Zr2N2O (space group No. 11), -3% (001) biaxial strain | DFT (PBE) (remark: without LO-TO splitting) | highest zone-center phonon: 664 cm-1
Ta3Ge2Si4 (space group No. 5), -2% [100] uniaxial strain | DFT (PBE) | density of states within about 0.2 eV of the Fermi level: 0.389 states/eV per atom | energy relative to the unstrained cell: 6.266 meV/atom | uniaxial stress, positive in tension: -6.602 GPa
ZnNiO2 (space group No. 8) | DFT (PBEsol) (remark: not the ground state) | formation energy: -0.96 eV/atom
Ni4Fe3Mn (space group No. 10), -0.75% (001) biaxial strain | CHGNet 0.3.0 (machine-learned potential) | volume: 11.1 Å³/atom
ordered Mg0.2Zn0.8S (space group No. 160) | r2SCAN meta-GGA | volume: 20.1 Å³/atom
NiPtCoFe (space group No. 47), +1% (001) biaxial strain | PET-OMat-S (machine-learned potential) | volume: 12.5 Å³/atom
cubic AlCs3F6 (space group No. 225), +1% [110] uniaxial strain | PET-MAD-S 1.6 (machine-learned potential) | volume: 19.8 Å³/atom [expt.: unstrained AlCs3F6 (Fm-3m): volume 20.26 Å³/atom (diffraction)]
TiWSi2 (space group Pmm2) | r2SCAN meta-GGA | density of states within about 0.2 eV of the Fermi level: 0.371 states/eV per atom | mean Fermi velocity: 6.317 10⁵ m/s
Li2NbBiO6 (space group R-3), +3% uniaxial strain along [0001], other dimensions held | DFT (PBEsol) | electron effective mass: 0.75 m_e
LiIn2 (space group P-3m1) | PBE+D3(BJ) (remark: doubtful: the k-mesh, or the interpolation on it, may be too coarse) | density of states within about 0.2 eV of the Fermi level: 0.296 states/eV per atom | mean Fermi velocity: 9.690 10⁵ m/s
VTiHf2O8 (space group No. 111) | PBEsol+U | largest spin moment on one atom: 1.007 μB
Na (space group Im-3m) | MACE-MPA-0 (machine-learned potential) | bulk modulus: 7 GPa [expt.: bulk modulus 6.3 GPa (bcc)]
ordered W0.5Mo0.5S1.5Te0.5 (space group No. 156), strained +0.75% in shear between [1-100] and [0001] | PBE0@PBE | calculated band gap: 1.56 eV
Ge2As2O5 (space group No. 164) | DFT-LDA | density of states within about 0.2 eV of the Fermi level: 0.059 states/eV per atom
GeSc2S2Te2 (space group No. 44) | PET-OMat-S (machine-learned potential) (remark: without LO-TO splitting) | highest zone-center phonon: 288 cm-1
Ni3Fe2Mn (space group No. 123) | MEAM (force field) | volume: 11.6 Å³/atom
ordered Ga0.5Al1.5S3 (space group No. 146) | DFT (PBE) | elastic Debye temperature: 482.0 K
Al4KO6I (space group No. 191) | DFT-LDA (remark: without LO-TO splitting) | highest zone-center phonon: 1078 cm-1
TiO2-B, +2% [010] uniaxial strain | GFN1-xTB (tight binding) (remark: doubtful) | electron effective mass: 2.57 m_e [expt.: unstrained TiO2 (anatase, I41/amd): electron mass 1 m_e (single crystal)]
Al6Cu2Ag (space group No. 10) | PET-OMAD-S (machine-learned potential) | formation energy: 0.05 eV/atom
ordered Sc0.5Al0.5BN2 (space group No. 111) | DFT (PBE) | elastic constant C13: 155.2 GPa | elastic constant C33: 436.0 GPa | elastic constant C44: 48.70 GPa | Poisson's ratio (Hill average): 0.350 | longitudinal speed of sound in a polycrystal: 9.682 km/s | transverse speed of sound in a polycrystal: 4.653 km/s
hexagonal close-packed Ta | r2SCAN meta-GGA (remark: without LO-TO splitting) | highest zone-center phonon: 192 cm-1
SnSSe (space group No. 186), +0.8% (0001) biaxial strain | PBE+D3(BJ) | lowest optical phonon at the zone centre (negative if imaginary): 27.21 cm⁻¹
TiHfMgO5 (space group No. 38) | DFT (PBEsol) | lattice constant a: 10.16 Å | lattice constant b: 3.854 Å | lattice constant c: 9.980 Å | density: 5.620 g/cm³ | mean distance to the nearest neighbour: 1.952 Å | shortest distance from Hf to its first shell of neighbours: 1.968 Å